{"formula": "IrRh2Co4 (100)", "sg": "C2/m, #12", "case": "12.7 Å film", "xc": "HSE12s", "calculated bandgap [eV]": 0.00}
{"formula": "RhZnSn (110)", "sg": "F-43m, #216", "case": "4.3 Å film", "xc": "PBEsol+DMFT", "calculated bandgap [eV]": 0.00}
{"formula": "Si4CGe3 (100)", "sg": "I-42m, #121", "case": "13.1 Å film", "xc": "r2SCAN", "calculated bandgap [eV]": 0.20}
{"formula": "MgRuNiGa", "sg": "F-43m, #216", "xc": "PBEsol", "calculated bandgap [eV]": 0.00}
{"formula": "Mg2ZnCoF8", "sg": "P-1", "xc": "r²SCAN+rVV10", "calculated bandgap [eV]": 1.94}
{"formula": "NbTi2C3", "sg": "P-3m1", "xc": "HSE06", "calculated bandgap [eV]": 0.00}
{"formula": "CaYCuTe3", "sg": "P21/m", "case": "(010) surface, 4.2 Å film", "xc": "HSE12s", "calculated bandgap [eV]": 2.27}
{"formula": "Y3Ni2CuAl3", "case": "(10-10) film, about 12 Å thick (on the ordered crystal's own axes), with Sc for the outermost Y", "xc": "HSE06", "calculated bandgap [eV]": 0.00}
{"formula": "Rb4K2AsBi", "sg": "P3m1", "xc": "HSE06", "calculated bandgap [eV]": 0.32}
{"formula": "TlHfS2Cl", "sg": "P21/m, #11", "xc": "r2SCAN", "calculated bandgap [eV]": 1.73}
{"formula": "V4W5 (100)", "sg": "I4/mmm, #139", "case": "9.2 Å film", "xc": "PBEsol", "calculated bandgap [eV]": 0.00}
{"formula": "Cs2PbF2Cl2", "sg": "I4/mmm, #139", "xc": "HSE06", "calculated bandgap [eV]": 4.45}
{"formula": "gallium(II) oxide (GaO)", "sg": "P41212, #92", "case": "(001) slab, 13.5 Å film", "xc": "r2SCAN", "calculated bandgap [eV]": 0.00}
{"formula": "Rb2MnHgCl6 (100)", "sg": "Fm-3m, #225", "case": "10.8 Å film", "xc": "HSE06", "remark": "not the ground state", "calculated bandgap [eV]": 2.04}
{"formula": "thallium monofluoride (TlF)", "case": "(010) film, about 9 Å thick, with Cs for the outermost Tl", "xc": "PBEsol", "calculated bandgap [eV]": 3.42}
{"formula": "LaIrPtSi2", "sg": "P4/nmm", "case": "(100) surface, 8.4 Å film", "xc": "vdW-DF-cx", "calculated bandgap [eV]": 0.00}
{"formula": "Ti2TaGe (110)", "sg": "P4/mmm, #123", "case": "4.7 Å film", "xc": "HSE12+SOC", "calculated bandgap [eV]": 0.00}
{"formula": "Ni2TlSe2", "sg": "I4/mmm", "xc": "LDA", "calculated bandgap [eV]": 0.00, "experiment": "band gap 0 eV (a metal, no gap)"}
{"formula": "TaCo5Cu2", "sg": "I4/mmm, #139", "xc": "PBEsol", "remark": "doubtful: it relaxed to a cell whose proportions differ from the given one's by over 8%", "calculated bandgap [eV]": 0.00}
{"formula": "AuCu2 (110)", "sg": "I4/mmm, #139", "case": "8.6 Å film", "xc": "HISS+SOC", "calculated bandgap [eV]": 0.00}
{"formula": "Pd2AgAuSb8", "sg": "I4/mmm, #139", "xc": "WC", "calculated bandgap [eV]": 0.00}
{"formula": "NbPdSi", "sg": "P-62m", "case": "(10-10) surface, 9.2 Å film", "xc": "HSE12s", "calculated bandgap [eV]": 0.00}
{"formula": "GdFe2B2", "sg": "I4/mmm", "case": "(100) surface, 3.6 Å film", "xc": "PBEsol", "calculated bandgap [eV]": 0.00}
{"formula": "CrMoCN (11-20)", "sg": "P3m1, #156", "case": "8.3 Å film", "xc": "PBEsol", "calculated bandgap [eV]": 0.00}